Computed values

ScInCu$_2$O$_4$ (space group P2/m), on the lattice of Cu2InAlO4; PBEsol; minimum optical phonon frequency ω$_{min}$ at the Γ point (imaginary modes negative) -35.13 cm-1; average high-frequency dielectric constant 5.917; static refractive index n(0) averaged over directions 2.432
ordered Mg$_{0.25}$Zn$_{0.75}$Te (space group Amm2), +1.5% biaxial strain in the (001) plane; r2SCAN; cell volume per atom 30.2 Å³/atom
ordered In$_{0.75}$Ga$_{0.25}$N (space group Pm); LDA; cell volume per atom 14.2 Å³/atom
ordered W$_{0.5}$Mo$_{0.5}$Se$_2$ (space group P$\bar{6}$m2), +1.6% biaxial strain in the (0001) plane; PBEsol0; theoretical lowest direct bandgap 2.334 eV [measured: unstrained W0.5Mo0.5Se2 (alloy, P63/mmc): smallest direct gap = 1.56 eV (optical absorption at room temperature)]
NiAs-type AlAs; r2SCAN; cell volume per atom 18.1 Å³/atom [measured: AlAs (F-43m): volume = 22.67 Å³/atom (diffraction)]
HfIn$_2$GeO$_7$ (space group Cm); PET-OMat-S (machine-learned potential); B$_0$ 117 GPa
CoFeNi (space group P3m1); PBEsol; net spin moment 1.57 Bohr magnetons per atom [measured: Fe0.333Co0.333Ni0.333 (alloy, Fm-3m): saturation moment per atom = 1.702 μB (5 K, SQUID magnetometry)]
AgCu$_3$Br$_4$ (space group P$\bar{4}$3m); GFN1-xTB (tight binding); electron effective mass m* 0.43 m₀